{"formula": "TiSi3NbC5", "sg": "P3m1, trigonal", "xc": "DFT-LDA", "calculated band gap Eg [eV]": 0.00}
{"formula": "NbTa2TiS8", "sg": "P2/m, monoclinic", "case": "[100], [001] shear strain component = +1.8%", "xc": "HISS", "calculated band gap Eg [eV]": 0.00}
{"formula": "epsilon-FeSi", "sg": "P213", "case": "-3% biaxial strain in the (110) plane", "observed": "unstrained FeSi (P213): band gap = 0.06 eV (electrical transport)", "xc": "N12", "remark": "doubtful: the gap is so narrow that the bands may be crossed or inverted", "calculated band gap Eg [eV]": 0.11}
{"formula": "BiAuCa", "sg": "P4/nmm, tetragonal", "xc": "OFR2", "calculated band gap Eg [eV]": 0.00}
{"formula": "Hf3O5", "sg": "C2/c", "case": "on the lattice of Ti3O5", "xc": "HSE06 hybrid DFT", "calculated band gap Eg [eV]": 0.00}
{"formula": "CuBaPSe4", "sg": "I-4, tetragonal", "xc": "PBEsol+D3(BJ)", "calculated band gap Eg [eV]": 0.81}
{"formula": "Sb4N6Se", "sg": "Pnnm", "case": "at 2 GPa", "xc": "PBEsol+D3(BJ)", "calculated band gap Eg [eV]": 0.00}
{"formula": "dicobalt nitride", "sg": "Pbcn, orthorhombic", "xc": "PBEsol+DMFT", "calculated band gap Eg [eV]": 0.00}
{"formula": "VHfSb", "sg": "I4/mmm, tetragonal", "case": "under biaxial strain of -0.5% in the (110) plane", "xc": "DFT (PBEsol)", "calculated band gap Eg [eV]": 0.00}
{"formula": "Ti2MnS4", "sg": "C2/m, monoclinic", "case": "at 2 gigapascals", "xc": "r2SCAN meta-GGA", "calculated band gap Eg [eV]": 0.00}
{"formula": "Ca3SiO", "sg": "Imma, orthorhombic", "observed": "band gap = 0.87 eV (powder, diffuse reflectance)", "xc": "HSE03", "calculated band gap Eg [eV]": 0.48}
{"formula": "SbS2H", "sg": "R3m", "xc": "HSE12s+SOC", "calculated band gap Eg [eV]": 0.00}
{"formula": "Ti3MoSi4C8", "sg": "R3m", "case": "at 3 GPa", "xc": "DFT-LDA", "calculated band gap Eg [eV]": 0.00}
{"formula": "Hg5STe4", "sg": "Imm2, orthorhombic", "xc": "Hartree-Fock", "calculated band gap Eg [eV]": 5.33}
{"formula": "CaRbCsH4", "sg": "Cmcm, orthorhombic", "xc": "r2SCAN0", "calculated band gap Eg [eV]": 5.18}
{"formula": "Pt4YCa3", "sg": "I4/mmm, tetragonal", "case": "uniaxial strain ∥ [001]: +1.5%, transverse dimensions constant", "xc": "DFT (PBEsol)", "calculated band gap Eg [eV]": 0.00}